Simulation summary

## cuprite-type Ag2O (space group Pn-3m)
WC results
remark: without LO-TO splitting
maximum zone-center phonon frequency (no LO-TO splitting): 568 cm⁻¹
lab value: highest zone-centre phonon 540 cm⁻¹ (powder, 300 K, far-infrared absorption)

## AgCu6Pt (space group P-6m2)
MACE-MPA-0 (machine-learned potential) results
remark: without LO-TO splitting
maximum zone-center phonon frequency (no LO-TO splitting): 216 cm⁻¹

## HfO4W (space group Pc)
MACE-MPA-0 (machine-learned potential) results
remark: without LO-TO splitting
maximum zone-center phonon frequency (no LO-TO splitting): 622 cm⁻¹

## AlGaNSb (space group R3m)
PBE results
remark: without LO-TO splitting
maximum zone-center phonon frequency (no LO-TO splitting): 655 cm⁻¹